Computed values

hafnium titanate (HfTiO4) in Pc, +1% equibiaxial strain in (001), other strain components zero
functional: PBE
⟨d_NN⟩: 1.934 Å
minimum first-shell distance around O: 1.850 Å
maximum distance from O to its first-shell neighbors: 2.196 Å

anatase-type stannic oxide in I41/amd, uniaxial [001] strain of +3%
functional: LDA
static ε_r: 9.3
experiment: unstrained SnO2 (P42/mnm): static permittivity = 9 (ceramic)

intermetallic BaZrIn3Sn3 in P4mm, in the CaZrIn3Sn3 lattice
functional: PBE
DOS within ~0.2 eV of E_F: 0.496 states/eV per atom

δ-gallium(II) selenide
functional: RPBE+D3
V/N: 25.5 A^3/atom
experiment: volume = 24.41 Å³/atom (diffraction)

rubidium lithium manganese oxide (Rb3LiMnO4) in C2/c
functional: PBE+U
cell length a: 11.09 Å
unit-cell parameter b: 10.08 Å
lattice parameter c: 6.281 Å
lattice parameter β (conventional cell): 104.9 deg

tantalum lead selenide (TaPbSe2) in P-6m2, uniaxial [11-20] strain of -3%
functional: LDA
remark: doubtful
ΔE vs. the undeformed cell: 8.718 meV/atom

scandium indium gallium selenide (ScInGa2Se6) in P-3m1
functional: PBEsol
remark: without LO-TO splitting
highest Γ-point phonon frequency: 248 cm^-1

Cd2SeTe in R3m
functional: B3LYP
computed band gap E_g: 1.25 eV

cubic Laves phase Zn2Hf
functional: r2SCAN
bulk modulus K: 123 GPa

IrCoNi2Si4 in Pm, +1.2% biaxial strain in the (001) plane
functional: PBEsol
DOS within ~0.2 eV of E_F: 0.354 states/eV per atom
ΔE vs. the undeformed cell: 3.302 meV/atom
mean in-plane stress (negative in compression): 3.697 GPa

PbCsBrCl2 in P4/mmm
functional: PBE
computed minimum direct band gap: 1.804 eV
experiment: PbCsBrCl2 (alloy, Pnma): band gap = 2.88 eV

Cr2OSCl2 in Pmm2
functional: LDA
remark: doubtful: the gap is so narrow that the bands may be crossed or inverted
computed band gap E_g: 0.11 eV

sodium iodide (NaI) in Fm-3m, +1% biaxial strain parallel to (111)
functional: PBE0
computed minimum direct band gap: 5.357 eV
experiment: unstrained NaI (Fm-3m): band gap = 5.9 eV (at an uncertain temperature)

HfCo in Pm-3m, on the lattice of TiCo
functional: PBE
⟨d_NN⟩: 2.582 Å
avg. NN distance at the Hf site (8 neighbors): 2.582 Å

indium aluminum arsenide (InAl2As3) in P3m1
functional: r2SCAN
V/N: 24.6 A^3/atom

Mn2OS in R-3m, alternating spin-up and spin-down (10-11) planes
functional: LDA (VWN)
largest local spin magnetic moment μ_spin: 3.847 Bohr magnetons

TaTiSiGe in Pmmm
functional: PBEsol
formation energy per atom: -0.41 eV per atom

intermetallic V2MoRu in Fm-3m, pressure: 4.5 GPa
functional: MACE-MPA-0 (machine-learned potential)
remark: without LO-TO splitting
highest Γ-point phonon frequency: 261 cm^-1

Pb4GeSeTe4 in R3m, +1.6% equibiaxial strain in (0001), other strain components zero
functional: PBEsol
⟨d_NN⟩: 3.095 Å
minimum first-shell distance around Se: 3.011 Å
maximum distance from Se to its first-shell neighbors: 3.019 Å

rock salt titanium mononitride in Fm-3m, pressure: 3 GPa
functional: PBEsol
V/N: 9.2 A^3/atom
experiment: TiN (Fm-3m) at ambient pressure: volume = 9.49 Å³/atom (diffraction)

hafnium tin oxide (HfSnO4) in P21/c, uniaxial [001] strain of +3%
functional: PBEsol
static ε_r: 18.9

Ge2BiAsTe5 in P3m1
functional: LDA
remark: doubtful: it includes the strain energy of another functional's geometry
formation energy per atom: -0.08 eV per atom

gallium aluminum oxide (GaAlO3) in R3c
functional: r2SCAN
remark: doubtful: it includes the strain energy of another functional's geometry
formation energy per atom: -2.73 eV per atom

B1 hafnium mononitride, -1.2% biaxial strain parallel to (001)
functional: PET-OMat-S (machine-learned potential)
lowest zone-center optical phonon frequency (negative if imaginary): 461.6 cm^-1

GaH2F in P4/mmm
functional: r2SCAN
lowest zone-center optical phonon frequency (negative if imaginary): 134.2 cm^-1

titanium hafnium niobium oxide (TiHf2NbO8) in Cmmm, +2.4% equibiaxial strain in (001), other strain components zero
functional: MACE-MPA-0 (machine-learned potential)
ΔE vs. the undeformed cell: 16.66 meV/atom
mean in-plane stress (negative in compression): 8.784 GPa

zinc blende tin carbide in F-43m, uniaxial [110] strain of +1.6%
functional: PBEsol+D3(BJ)
computed band gap E_g: 0.79 eV

carbon (C), freestanding sheet, biaxial in-plane strain ε = +1.2%
functional: PBEsol
work function: 4.41 eV

tetragonal BiOCl in P4/nmm, at 6 GPa
functional: PET-OMat-S+D3(BJ) (machine-learned potential)
lowest zone-center optical phonon frequency (negative if imaginary): 81.85 cm^-1

Hf4S7Se in R3m
functional: r2SCAN
remark: doubtful: it includes the strain energy of another functional's geometry
formation energy per atom: -1.79 eV per atom

AlGa3P3As in Cm, +2.4% equibiaxial strain in (001), other strain components zero
functional: HSE06@PBE
computed band gap E_g: 1.85 eV

hafnium carbide (Hf6C5) in C2/m, +0.8% biaxial strain parallel to (001)
functional: LDA
DOS within ~0.4 eV of E_F: 0.231 states/eV per atom
ΔE vs. the undeformed cell: 2.606 meV/atom
mean in-plane stress (negative in compression): 3.836 GPa